Simulation summary

1. FeBr3 [R-3], +2.4% biaxial strain in the (0001) plane: HSE03 theoretical smallest direct gap 1.924 eV, largest spin moment on one atom 4.027 μB [experiment: unstrained FeBr3 (R-3): ordered moment = 4.9 μB (single crystal, for Fe, 4.8 K, single-crystal neutron diffraction)]
2. In₂GaNAs₂ [P3m1, no. 156]: PET-MAD-S 1.6 (machine-learned potential) formation energy -0.19 eV/atom
3. InGaAlSb3 [P3m1]: GGA-PBE volume 32.2 Å³/atom
4. AuGaSeTe [P4/mmm]: MACE-MPA-0 (machine-learned potential) (remark: without LO-TO splitting) highest zone-center phonon 122 cm-1
5. LaLuO₂S [P3m1, no. 156], (0001) plane strained biaxially by +1.5%: GGA-PBE volume 22.2 Å³/atom
6. Ru3Ir [R-3m]: PET-OMat-S (machine-learned potential) volume 14.0 Å³/atom
7. ScGe2SbTe5 [P3m1], -2% biaxial strain in the (0001) plane: rev-vdW-DF2 lattice constant a 4.130 Å, lattice constant c 17.34 Å, density 6.161 g/cm³, mean distance to the nearest neighbour 2.911 Å, shortest distance from Sb to its first shell of neighbours 2.956 Å, longest distance from Sb to its first shell of neighbours 3.254 Å
8. Sn₂Ge₅Si₅ [P3m1, no. 156], uniaxially strained by +2% along [112̄0]: MACE-MPA-0 (machine-learned potential) volume 24.1 Å³/atom
9. ordered Mg₀.₇₅Zn₀.₂₅O [Pm3̄m, no. 221], [111] axis strained by +2.4%, remaining dimensions unchanged: PET-MAD-S 1.6 (machine-learned potential) energy relative to the unstrained cell 5.752 meV/atom, uniaxial stress, positive in tension 7.995 GPa
10. hexagonal WC, (0001) plane strained biaxially by +3%: r²SCAN volume 10.9 Å³/atom [experiment: unstrained WC (P-6m2): volume = 10.38 Å³/atom (300 K, diffraction)]
11. GaScO₃ [R32, no. 155]: GW (G0W0@PBE) theoretical smallest direct gap 5.739 eV
12. Hf₂N₂Te [P3̄m1, no. 164]: HSE06 theoretical band gap 0.00 eV
13. TiSi₂GeO₈ [P1̄, no. 2]: GGA-PBEsol formation energy -2.60 eV/atom
14. CdTe: HSE06@PBE theoretical band gap 1.44 eV [experiment: band gap = 1.49 eV (zincblende, 298 K, direct)]
15. NbVO₅ [Cm, no. 8], (001) plane strained biaxially by -2.4%: r²SCAN electron effective mass 1.83 m_e
16. KScPb₂Se₆ [Amm2, no. 38]: MACE-MPA-0 (machine-learned potential) formation energy -0.66 eV/atom
17. beta-GaN, pressurized to 8 GPa: GGA-PBEsol lattice constant a 4.438 Å, density 6.361 g/cm³, mean distance to the nearest neighbour 1.922 Å, shortest distance from Ga to its first shell of neighbours 1.922 Å, longest distance from Ga to its first shell of neighbours 1.922 Å, change in volume -3.821 % [experiment: GaN (cubic, F-43m) at ambient pressure: a = 4.52 Å (300 K); GaN (zincblende, F-43m) at ambient pressure: density = 6.095 g/cm³]
18. ordered Nb₀.₅Ta₀.₅ [Cmmm, no. 65], lattice parameters set to NbW values: PET-MAD-S 1.6 (machine-learned potential) shear modulus (Hill average) 27.18 GPa, Young's modulus (Hill average) 76.72 GPa, Poisson's ratio (Hill average) 0.411, longitudinal speed of sound in a polycrystal 3.665 km/s, transverse speed of sound in a polycrystal 1.422 km/s, elastic Debye temperature 187.0 K [experiment: unstrained Nb0.5Ta0.5 (alloy, Im-3m): Debye temperature = 261 K]
19. CdZrCSe [P3m1, no. 156], uniaxially strained by +2% along [0001]: LDA theoretical band gap 0.82 eV
20. Pb₃ZrTi₂O₉ [Pm, no. 6], (010) plane strained biaxially by -0.8%: GGA-PBE energy relative to the unstrained cell 0.851 meV/atom, mean in-plane stress, positive in tension -0.975 GPa
21. Ba₂HfZrO₆ [P4/mmm, no. 123], [001] axis strained by +2.25%, remaining dimensions unchanged: GGA-PBEsol (remark: without LO-TO splitting) highest zone-center phonon 652 cm-1
22. SnGe₂N₄ [R3m, no. 160], (0001) plane strained biaxially by +1.6%: GGA-PBE energy relative to the unstrained cell 7.600 meV/atom, mean in-plane stress, positive in tension 6.797 GPa
23. FeBr2 [P42/mnm]: rev-vdW-DF2 (remark: not the ground state) magnetic moment 1.33 μB/atom [experiment: FeBr2 (P-3m1): saturation moment per atom = 1.416 μB (in a saturating field, 4.2 K, magnetization above the metamagnetic transition at 3.15 T)]
24. Ba2ZrTiO6 [P4/mmm]: WC volume 13.7 Å³/atom